Computed values

- Rh, (111)-oriented slab, approximately 9 Å thick: GGA-PBE lattice constant a 2.708 Å, mean distance to the nearest neighbour 2.681 Å, height between the outermost atoms 6.540 Å
- TaMoSe4 (space group Cm, no. 8): LDA (remark: doubtful: it includes the strain energy of another functional's geometry) energy of formation -0.8 eV per atom
- ordered KTa0.5Nb0.5O3 (space group Fm-3m, no. 225), Na-on-K substitution (NaK), 1/8 substitution: GGA-PBEsol (remark: doubtful: the cell's symmetry or starting geometry may have kept it from a lower structure) substitution energy 0.3 eV
- Sc3AlIn2N6 (space group C2/m, no. 12), (100) slab, film 14.1 angstroms in thickness: LDA electron affinity 4.1 eV
- NbSiC2 (space group R3m, no. 160), In-on-Si substitution (InSi), 1/7 substitution: GGA-PBEsol density of states within about 0.4 eV of the Fermi level 0.366 states/eV per atom
- CoPtAl2 (space group Pmc21, no. 26), (010) slab, film 15.5 angstroms in thickness: LDA (remark: doubtful: it includes the strain energy of another functional's geometry) surface energy 2.3 J/m²
- LaBC (space group I4mm): r²SCAN density of states within about 0.4 eV of the Fermi level 0.380 states/eV per atom
- ordered In0.5Ga0.5S (space group P63mc, no. 186), ultrathin sheet, 1 monolayer: r2SCAN+D3(BJ) (remark: doubtful) ionization potential 6.9 eV
- NbWS4 (space group P-6m2, no. 187), Sc-on-Nb substitution (ScNb), 1/4 substitution: PBE+D3(BJ) lattice constant a 3.248 Å, lattice constant c 12.00 Å, mean distance from the doped site to its 6 nearest neighbours 2.507 Å, change in volume per atom 1.633 %
- AgInSe2 (space group P4/nmm, no. 129): PET-MAD-S 1.6 (machine-learned potential) (remark: without LO-TO splitting) top optical phonon 220 cm⁻¹ [lab value: AgInSe2 (I-42d): highest zone-centre phonon 219 cm⁻¹ (single crystal, polarised far-infrared reflectivity at room temperature)]
- MgCuAl2 (space group Cmcm), (001) surface, 7.1 Å film: PW91 work function 4.0 eV
- Pt3NiAl4 (space group R3, no. 146), Co-on-Ni substitution (CoNi), 1/4 substitution: r²SCAN substitution energy 0.9 eV
- RhSi, (010)-oriented slab, about 9 Å thick, with iridium in place of the outermost rhodium: GGA-PBEsol density of states within about 0.2 eV of the Fermi level 0.290 states/eV per atom
- CuPt-ordered In0.5Al0.5P: GGA-PBEsol calculated band gap 1.3 eV [lab value: In0.5Al0.5P (alloy, F-43m): smallest direct gap 2.69 eV (film, 5 K)]
- Mg3SbAs (space group C2/m, no. 12): GGA-PBE calculated band gap 0.4 eV
- ordered W0.5Mo0.5O3 (space group Amm2, no. 38), ultrathin sheet, 1 monolayer: r2SCAN+rVV10 (remark: doubtful) electron affinity 8.7 eV
- TiMo2TaS8 (space group Pmm2, no. 25), neutral Mo monovacancy (VMo) (site 2 of 2), 24-atom simulation cell, with respect to the elemental phases: PBE+D3(BJ) defect formation energy 5.5 eV
- In2PAs (space group P3m1), (11-20) surface, 10.7 Å film: PBE+D3(BJ) electron affinity 4.2 eV
- In2GaP3 (space group I-4m2, no. 119), (100) slab, film 8.2 angstroms in thickness: GGA-PBE mean distance to the nearest neighbour 2.466 Å, distance between the film's outermost nuclei 6.714 Å, shortest distance between two atoms 2.360 Å
- VSi3C4 (space group P3m1, no. 156), B-on-C substitution (B(C)) (site 3 of 4), 1/16 substitution: GGA-PBEsol substitution energy 1.3 eV
- Si8GeC7 (space group Pm, no. 6): GGA-PBE calculated band gap 0.0 eV
- cubic Na2S, (111) slab, film 7.5 angstroms in thickness: HSE03 electron affinity 1.5 eV
- Mg6GaSb (space group Pmm2, no. 25), Si-on-Sb substitution (SiSb), 1/4 substitution: r²SCAN density of states within about 0.4 eV of the Fermi level 0.404 states/eV per atom
- TaNI (space group P3m1, no. 156), ultrathin sheet, 1 monolayer: vdW-DF-cx calculated band gap 0.0 eV
- ordered Zn0.25Cd0.75S (space group P-43m, no. 215): Stillinger-Weber (force field) bulk modulus 65 GPa
- ordered YTa0.5Nb0.5O4 (space group P2, no. 3), neutral Nb-on-Y antisite defect (NbY) (site 2 of 2), 24-atom simulation cell, with respect to the elemental phases: TPSS (remark: doubtful: it includes the strain energy of another functional's geometry) defect formation energy 5.6 eV
- GaAlO3 (space group R3c, no. 161), (11-20) slab, film 4.9 angstroms in thickness: PBE+D3 (remark: doubtful: it includes the strain energy of another functional's geometry) surface energy 1.9 J/m²
- HfTi3 (space group Imm2): PET-OMat-S (machine-learned potential) energy of formation 0.0 eV per atom
- IrO2 (space group Pa-3), (110) surface, 6.9 Å film: r²SCAN work function 5.3 eV
- CrVP2 (space group Imm2, no. 44), (010) slab, film 9.4 angstroms in thickness: LDA (remark: doubtful) density of states within about 0.2 eV of the Fermi level 0.781 states/eV per atom
- L11 NiCu, (11-20) slab, film 7.4 angstroms in thickness: GGA-PBEsol work function 4.5 eV
- HfWO4 (space group P4/mmm, no. 123): GGA-PBEsol volume 10 Å³ per atom